First-principles data

compound	space group	system	functional	remark	result	experiment
potassium hexabromostannate (K2SnBr6)	I4/m	-	GGA-PBEsol	doubtful	hole mass (harmonic mean over directions) 1.452 m_e	-
cadmium indate (CdIn2O4)	R3m	-	GGA-PBEsol	-	volume 14 Å³ per atom	CdIn2O4 (Fd-3m): volume 13.75 Å³/atom (diffraction)
scheelite-type scandium vanadate	I41/a	biaxial ε_∥ = +1%, (001) plane	GGA-PBEsol	-	energy relative to the unstrained cell 2.013 meV/atom; mean in-plane stress, positive in tension 3.245 GPa	-
Sr2Au4AgSn3	P-4m2	biaxial ε_∥ = +1%, (001) plane	HSE	-	computed band gap 0.0 eV	-
In2Al3AsSb4	R3m	-	HISS	-	computed smallest direct gap 0.887 eV	-
Mg2HgSSe2	Cmc21	-	SevenNet-l3i5 (machine-learned potential)	-	shear modulus (Hill average) 15.94 GPa; Young's modulus (Hill average) 42.88 GPa; Poisson's ratio (Hill average) 0.345; longitudinal speed of sound in a polycrystal 3.859 km/s; transverse speed of sound in a polycrystal 1.879 km/s; elastic Debye temperature 209.7 K	-
Ag2MgSiS4	Pmn21	-	PET-OMAD-S (machine-learned potential)	-	shear modulus (Hill average) 16.57 GPa; Young's modulus (Hill average) 45.56 GPa; Poisson's ratio (Hill average) 0.375; longitudinal speed of sound in a polycrystal 4.600 km/s; transverse speed of sound in a polycrystal 2.058 km/s; elastic Debye temperature 250.4 K	-
Y2NiZn	P21/m	-	MACE-MPA-0 (machine-learned potential)	-	volume 22 Å³ per atom	-
BaSr3Ti4O12	Amm2	-	GGA-PBEsol	-	volume 12 Å³ per atom	-
Ga7AlTeSe7	P3m1	at 4 GPa	MN12-SX	-	computed smallest direct gap 1.758 eV	-
Ag3SeO3F3	R3	-	r2SCAN+rVV10	-	density of states within about 0.2 eV of the Fermi level 0.809 states/eV per atom	-
Mg4La2AuAg	Amm2	-	GGA-PBEsol	-	volume 24 Å³ per atom	-
chalcopyrite copper aluminium diselenide	-	uniaxial strain ∥ [001]: -0.5%	GGA-PBEsol	-	volume 21 Å³ per atom	unstrained CuAlSe2 (I-42d): volume 21.54 Å³/atom (diffraction)
CaSnTe2	P4/mmm	-	GGA-PBEsol	-	bulk modulus 44 GPa	-
MnH2	I4/mmm	at 5 GPa	MS-B86bl	not the ground state	density of states within about 0.4 eV of the Fermi level 0.397 states/eV per atom; largest spin moment on one atom 2.779 μB	-
W2FePt9	P4/mmm	-	LDA	-	volume 15 Å³ per atom	-
Ba2ULi2S5	C2/m	-	PET-OMat-S+D3(BJ) (machine-learned potential)	-	formation energy -1.8 eV per atom	-
Zn2HgSSe2	Cmc21	-	HSE	-	density 6.024 g/cm³; mean distance to the nearest neighbour 2.425 Å; lattice constant a 12.16 Å; lattice constant b 7.065 Å; lattice constant c 6.692 Å; mean distance from the Zn site to its 4 nearest neighbours 2.441 Å	-
MoSn3S7Te	P3m1	-	TPSS	-	computed band gap 0.0 eV	-
SrRh2SiGe	Fmm2	atomic ordering with Fmm2 symmetry	PBEsol+DMFT	-	largest lasting moment of a d shell in the paramagnet 0.026 μB; largest instantaneous moment of a d shell 1.152 μB; mass enhancement of the quasiparticles 1.045	-
Ba2MgS2Br2	I4/mmm	biaxial ε_∥ = +1.2%, (001) plane	LDA	-	energy relative to the unstrained cell 2.148 meV/atom; mean in-plane stress, positive in tension 1.100 GPa	-
Sc2S2Se	Immm	-	LAK	-	computed band gap 1.8 eV	-
TaTi2C2	P63/mmc	-	LDA	-	density of states within about 0.2 eV of the Fermi level 0.633 states/eV per atom	-
NaTaI6	C2/m	biaxial ε_∥ = -1%, (010) plane	PET-MAD-S 1.6+D3(BJ) (machine-learned potential)	-	energy relative to the unstrained cell 0.884 meV/atom; mean in-plane stress, positive in tension -0.378 GPa	-